Computed values

Compound & Space group & System & Theory & Remark & Result & experimental value \\
\hline
Ta₂ReOs₃Al₂ & Pn-3m & (210)-oriented surface & r²SCAN & - & γ_surf 3.40 J/m² & - \\
Mn₅Co₂Al & P4/mmm & (001)-oriented surface & r²SCAN & - & γ_surf 1.73 J/m² & - \\
Co₅Ga₈ & Pm-3m & - & r²SCAN & - & density ρ 7.90 g/cm^3; ΔE vs. competing phases 67 meV atom⁻¹; cohesive energy (E_coh) 3.70 eV per atom; total density of states (TDOS) at E_F 0.47 per eV per atom & - \\
Zr₂FeZn & Fm-3m & - & r²SCAN & - & B_0 115 GPa & - \\
MnGa(AsO₄)₂ & C2/c & - & HSE06 & - & cell volume per atom 15.8 Å^3/atom & - \\
Zn5N3 & P63/mmc & - & r²SCAN & - & magnetic moment per atom 0.00 Bohr magnetons per atom & - \\
CaCu₃HfTc₃O₁₂ & R-3 & - & r²SCAN+U & - & density ρ 6.87 g/cm^3; ΔE vs. competing phases 23 meV atom⁻¹ & - \\
MgB₃N₃Se & P-3 & - & HSE06 & - & calculated E_g^dir 3.96 eV & - \\
RuCu & P2/m & spin-unpolarized & r²SCAN & - & cell volume per atom 12.6 Å^3/atom & - \\
Cu3Ge2Os2O12 & Pn-3 & - & r²SCAN+U & - & largest local moment 1.29 μB; saturation magnetic polarisation J_s 0.18 T; energy of the lowest non-ferromagnetic order relative to the ferromagnetic state -130 meV per magnetic atom & - \\
Ni₄AlPSe₄ & P-3m1 & - & r²SCAN+rVV10 & - & cell volume per atom 17.4 Å^3/atom & - \\
Li13Mn17O40 & P-1 & - & r²SCAN+U & - & B_0 125 GPa & - \\
BePdW₂O₈ & P4₂/m & (114)-oriented surface & r²SCAN & - & ionization energy 7.58 eV & - \\
LaMg₂MnGaP₄ & P2₁/m & - & r²SCAN+rVV10 & - & density ρ 4.34 g/cm^3; ΔE vs. competing phases 242 meV atom⁻¹; cohesive energy (E_coh) 3.86 eV per atom; total density of states (TDOS) at E_F 0.21 per eV per atom & - \\
Mn4Al2B4PoO12 & I-42m & - & r²SCAN+U & - & shear modulus G 56 GPa; elastic modulus (E) 148 GPa & - \\
TaNb₃C₄ & R-3m & - & r²SCAN & - & density ρ 9.39 g/cm^3; ΔE vs. competing phases 11 meV atom⁻¹; cohesive energy (E_coh) 7.87 eV per atom; total density of states (TDOS) at E_F 0.34 per eV per atom & - \\
La₅CeTh₉ & P3m1 & - & r²SCAN+rVV10 & - & density ρ 10.06 g/cm^3; ΔE vs. competing phases 34 meV atom⁻¹; cohesive energy (E_coh) 5.48 eV per atom; total density of states (TDOS) at E_F 1.38 per eV per atom & - \\
MgPdCu & P3 & - & r²SCAN & - & magnetic moment per atom 0.00 Bohr magnetons per atom & - \\
La₂Pd₁₂Si₇ & P-3 & - & r²SCAN & - & B_0 155 GPa & - \\
Y₂CoTi₂N₅ & Immm & - & r²SCAN & - & density ρ 5.63 g/cm^3; cohesive energy (E_coh) 6.13 eV per atom; total density of states (TDOS) at E_F 0.127 per eV per atom & - \\
Mn₄Co & R-3m & - & r²SCAN & - & cell volume per atom 13.3 Å^3/atom & - \\
epsilon carbide (Fe₃C) & - & - & r²SCAN & - & r2SCAN saturation magnetization μ_0M_s 2.00 T; self-consistent anisotropy field B_a at the r2SCAN level 1.6 T; self-consistent r2SCAN energy-product limit 793 kJ/m³; κ (magnetic hardness, r2SCAN, self-consistent) 0.64 & - \\
Cu₈In₆RhSnO₁₆ & R-3m & temperature: 300 & PET-OMAD, anharmonic (SCPH), static frequency at 300 K, on a structure that the potential relaxed and DFT didn't & - & static ω(Γ) of the lowest optical branch at room temperature (SCPH, MLIP) 33 cm⁻¹ & - \\
MgNi2Fe2Sn2Se7 & Immm & - & r²SCAN+rVV10 & - & magnetic moment per atom 0.09 Bohr magnetons per atom & - \\
NiGa₂ZrN₄ & P3m1 & - & r²SCAN & - & heat of formation -0.78 eV per atom & - \\
VRhGe & Pnma & - & r²SCAN & - & B_0 168 GPa & - \\
NaCuMnGeO₄ & Pc & - & r²SCAN+U & - & density ρ 4.43 g/cm^3; ΔE vs. competing phases 71 meV atom⁻¹ & - \\
BaNd₂CuO₅ & P4/mbm & - & r²SCAN & - & cell volume per atom 14.6 Å^3/atom & volume = 14.49 Å³/atom (diffraction) \\
MnPdPt & Pmmm & - & r²SCAN & - & magnetic moment per atom 0.39 Bohr magnetons per atom & - \\
CaFeIn₃O₄ & C2/m & - & r²SCAN & the magnetic order is undecided & magnetic moment per atom 0.31 Bohr magnetons per atom & - \\
HfZrSn2O6 & P21/c & - & r²SCAN+rVV10 & - & magnetic moment per atom 0.00 Bohr magnetons per atom & - \\
CsFeBP₃O₁₁ & Pnma & - & r²SCAN+U & - & B_0 90 GPa & - \\